{"formula": "La3PSe2 (001)", "sg": "#71", "case": "12.8 Å film", "xc": "r²SCAN+SOC", "calculated bandgap [eV]": 0.0}
{"formula": "YCuSb2", "sg": "P4/nmm", "case": "(100) surface, 4.3 Å film", "xc": "r2SCAN", "calculated bandgap [eV]": 0.0}
{"formula": "CrCu8", "sg": "#139", "xc": "HSE06", "calculated bandgap [eV]": 0.0}
{"formula": "TaPt", "sg": "P4/mmm", "case": "(110) surface, 9.9 Å film", "xc": "HSE06", "calculated bandgap [eV]": 0.0, "experiment": "bulk TaPt (phase not stated): band gap 0 eV (a metal, no gap)"}
{"formula": "HfZrS3Se", "sg": "#12", "case": "2D sheet, 3 layers", "xc": "HSE06+D3", "calculated bandgap [eV]": 1.5}
{"formula": "SnGe4 (110)", "sg": "#88", "case": "9.8 Å film, hydrogen-capped", "xc": "HSE06", "calculated bandgap [eV]": 1.7}
{"formula": "Ca4Se3 (10-11)", "sg": "#166", "case": "10.6 Å film", "xc": "HSE06", "calculated bandgap [eV]": 0.0}
{"formula": "WMoTe4", "sg": "#35", "xc": "HSE06", "calculated bandgap [eV]": 1.4}
{"formula": "Rb4Au2O", "sg": "#12", "xc": "HISS+SOC", "calculated bandgap [eV]": 1.7}
{"formula": "Ru3RhAl4 (110)", "sg": "#123", "case": "6.3 Å film", "xc": "HSE06", "calculated bandgap [eV]": 0.0}
{"formula": "NiHfAs2 (100)", "sg": "#129", "case": "3.8 Å film", "xc": "PBEsol+DMFT", "calculated bandgap [eV]": 0.0}
{"formula": "ZrTiSi2Te2", "sg": "#99", "xc": "HSE06", "remark": "doubtful: it relaxed to a cell whose proportions differ from the given one's by over 8%", "calculated bandgap [eV]": 0.0}
{"formula": "lanthanum polonide", "sg": "#225", "xc": "HSE06", "calculated bandgap [eV]": 0.0}
{"formula": "TiZr8", "sg": "#191", "xc": "OFR2", "calculated bandgap [eV]": 0.0}
{"formula": "CdSn5Se6", "sg": "C2/m", "xc": "TM", "remark": "doubtful: the gap is so narrow that the bands may be crossed or inverted", "calculated bandgap [eV]": 0.0}
{"formula": "AgIn", "case": "(100)-cut slab, about 13 Å thick (on the ordered crystal's own axes), with Al for the outermost In", "xc": "PBEsol", "calculated bandgap [eV]": 0.0}
{"formula": "NiSnBi", "case": "(11-20)-cut slab, about 8 Å thick (on the ordered crystal's own axes), with Pb for the outermost Sn", "xc": "optPBE-vdW", "calculated bandgap [eV]": 0.0}
{"formula": "La3Zn2Sn2", "sg": "Immm", "case": "(010) surface, 9.0 Å film", "xc": "HSE06", "calculated bandgap [eV]": 0.0}
{"formula": "Cu2SiTe3", "sg": "#44", "xc": "HSE06", "calculated bandgap [eV]": 0.0}
{"formula": "Ba3La3AsP2Se3", "sg": "#8", "xc": "MS2", "calculated bandgap [eV]": 1.0}
{"formula": "CeCu2Si2 (100)", "sg": "#139", "case": "8.1 Å film", "xc": "PBEsol", "calculated bandgap [eV]": 0.0, "experiment": "bulk CeCu2Si2 (I4/mmm): band gap 0 eV (a metal, no gap)"}
{"formula": "Mg2Sn5 (100)", "sg": "#127", "case": "15.6 Å film", "xc": "HSE06", "calculated bandgap [eV]": 0.0}
{"formula": "Mo4S5Se2Te", "sg": "#6", "case": "2D sheet, 1 layer", "xc": "r²SCAN+D3(BJ)", "calculated bandgap [eV]": 1.6}
{"formula": "ScPdAuZn", "sg": "#216", "xc": "HSE06", "calculated bandgap [eV]": 0.0}
{"formula": "WMo4S5Se5", "sg": "#8", "case": "2D sheet, 1 layer", "xc": "EV93", "calculated bandgap [eV]": 1.6}
{"formula": "CoCuCrS4", "sg": "#16", "xc": "r²SCAN+rVV10", "remark": "doubtful", "calculated bandgap [eV]": 0.0}
{"formula": "Al3GaGe2O10", "sg": "Cm", "xc": "PBEsol", "calculated bandgap [eV]": 3.7}
{"formula": "K2PdS2", "case": "(100) film, about 9 Å thick, with Rb for the outermost K", "xc": "HSE12s", "calculated bandgap [eV]": 0.0}
{"formula": "BiSbSe2Te", "sg": "#160", "xc": "HSE06@PBE", "calculated bandgap [eV]": 1.0, "experiment": "BiSbSe2Te (alloy, R-3m): band gap 0.16 eV (300 K, onset of infrared transmittance)"}
{"formula": "MgPd2As", "case": "(001)-cut slab, about 8 Å thick (on the ordered crystal's own axes), with Cd for the outermost Mg", "xc": "HSE06", "calculated bandgap [eV]": 0.0}
{"formula": "Ti2PdN", "sg": "R-3m", "case": "(11-20) surface, 7.3 Å film", "xc": "HSE06", "calculated bandgap [eV]": 0.0}
{"formula": "Pd4Cu3In2 (010)", "sg": "#12", "case": "8.1 Å film", "xc": "HSE06", "calculated bandgap [eV]": 0.0}